Computed values

[HSE06 hybrid DFT] orthorhombic BaSnO3 (Imma), Sr at the Ba position, 1 in every 6 substituted (remark: doubtful): substitution energy = 0.10 eV
[r2SCAN meta-GGA] Ni6CuIn5 (P-6m2): lattice constant a = 5.163 Å, lattice constant c = 8.497 Å
[DFT (PBEsol)] monoclinic TiTaO4(001) slab (P2/c), film thickness 10.0 Å: magnetic moment = 0.09 μB per atom
[r2SCAN meta-GGA] trigonal MgCd2STe2 (P3m1), In at the Cd position (next to 3 S and 1 Te), 1 in every 8 substituted: substitution energy = 0.75 eV
[PBEsol+D3(BJ)] orthorhombic BaLaSiGe (Cmc2_1) (remark: doubtful: it includes the strain energy of another functional's geometry): formation energy = -0.71 eV per atom
[HSE06 hybrid DFT] ZnPS3, nanosheet: lattice constant a = 6.009 Å, lattice constant b = 6.164 Å, height between the outermost atoms = 4.146 Å
[DFT (PBEsol)] orthorhombic Zr2TiRh3(001) slab (Immm), film thickness 7.3 Å: density of states within about 0.2 eV of the Fermi level = 0.684 states/eV per atom
[HSE06 hybrid DFT] Li2PbO3, (010) slab, approximately 14 Å thick, with Sn on the outermost Pb sites: computed smallest direct gap = 2.488 eV
[DFT (PBEsol)] orthorhombic InAu3Sn(100) slab (Pmmn), film thickness 7.4 Å: work function = 4.36 eV
[r2SCAN meta-GGA] orthorhombic ordered Si0.5Ge0.25Sn0.25(010) slab (Fmm2), 9.7-Å-thick slab passivated with hydrogen: distance between the film's outermost nuclei other than H = 8.381 Å, shortest distance between two atoms other than H = 2.389 Å
[r2SCAN meta-GGA] hexagonal Ca5Ir3O12 (P-62m): density of states within about 0.4 eV of the Fermi level = 0.499 states/eV per atom, shear modulus (Hill average) = 72.67 GPa, Young's modulus (Hill average) = 185.2 GPa, elastic constant C11 = 213.1 GPa, elastic constant C12 = 88.31 GPa, elastic constant C13 = 70.05 GPa
[r2SCAN meta-GGA] tetragonal La8PtGe5 (I-4), neutral La vacancy (9-fold site), 28 atoms/cell: mean outward shift of the defect site's first shell of neighbours = -0.014 Å, largest shift of a host atom = 0.527 Å
[MACE-MPA-0 (machine-learned potential)] rhombohedral YOCl, Br at the Cl position, 1 in every 8 substituted (remark: doubtful: it includes the strain energy of another functional's geometry): substitution energy = 0.44 eV
[r2SCAN meta-GGA] tetragonal Cs2NaNbOF5 (I4mm), neutral F vacancy (next to 1 Na and 1 Nb), 30-atom host supercell, chemical potentials taken from the elemental phases: formation energy = 6.84 eV
[PBEsol+DMFT] monoclinic NiWO4 (P2/c), Pd at the Ni position, 25% Pd doping (remark: not the ground state): largest lasting moment of a d shell in the paramagnet = 1.862 μB, largest instantaneous moment of a d shell = 1.903 μB
[r²SCAN+D4] rhombohedral RbLaS2(11-20) slab (R-3m), film thickness 6.4 Å (remark: doubtful: it includes the strain energy of another functional's geometry): surface energy = 0.78 J/m²
[r2SCAN meta-GGA] CaCo6Sb4 (P-6m2), Pb substituting for Sb (9-fold site), 1 in 12 (remark: doubtful): net spin moment of the cell = 15.61 μB, largest spin moment on one atom = 1.038 μB
[HSE06 hybrid DFT] Pd7Cu5, (100) film, about 7 Å thick ({10-10} on the underlying hexagonal axes): computed band gap = 0.00 eV
[r2SCAN meta-GGA] BaSrSi (F-43m), (110) surface, 10.9 Å film: electron affinity = 2.31 eV
[HISS] SrNi2P2 (I4/mmm), (100) surface, 11.7 Å film: computed band gap = 0.00 eV; vs lab value: bulk SrNi2P2 (Immm): band gap 0 eV (a metal, no gap)
[DFT-LDA] Pb3CdSeTe3 (Cm), (010) surface, 6.6 Å film: computed smallest direct gap = 0.596 eV
[r2SCAN meta-GGA] Mg2Pd3As2 (C2/m), (100) surface, 9.5 Å film: surface energy = 0.79 J/m²
[LDA+U] orthorhombic La3FeO6 (Cmc2_1), N at the O position (site 3 of 4), 8.33% N doping: net spin moment of the cell = 9 μB, largest spin moment on one atom = 3.986 μB
[r2SCAN meta-GGA] orthorhombic GeSi3C3Sn(010) slab (Amm2), film thickness 17.2 Å (remark: doubtful): density of states within about 0.2 eV of the Fermi level = 0.212 states/eV per atom
[r²SCAN+SOC] tetragonal AuZn4Ga(110) slab (P4/mmm), film thickness 9.7 Å: work function = 4.34 eV
[optB86b-vdW] ordered NiSe0.5S1.5, nanosheet: ionization energy = 5.56 eV
[HSE06 hybrid DFT] PtAu3 (R-3m), (11-20) surface, 8.5 Å film (remark: doubtful: it includes the strain energy of another functional's geometry): surface energy = 1.26 J/m²
[DD-RSH-CAM] orthorhombic ordered Cs0.5Li0.5AgBr2 (I222): computed band gap = 4.94 eV
[PBEsol+DMFT] L21 MnCo2Sn, Na at the Sn position, 1 in every 8 substituted: largest lasting moment of a d shell in the paramagnet = 3.555 μB, largest instantaneous moment of a d shell = 3.706 μB
[DFT (PBEsol)] orthorhombic Sr2Cu3O5 (Cmmm), C at the O position (site 1 of 3), 5% C doping: density of states within about 0.4 eV of the Fermi level = 0.340 states/eV per atom
[DFT (PBEsol)] rhombohedral BaThSb2 (R-3m): lowest optical phonon at the zone centre (negative if imaginary) = 76.25 cm⁻¹
[r2SCAN meta-GGA] monoclinic AuAlSe2 (C2/m): volume = 22.9 Å³ per atom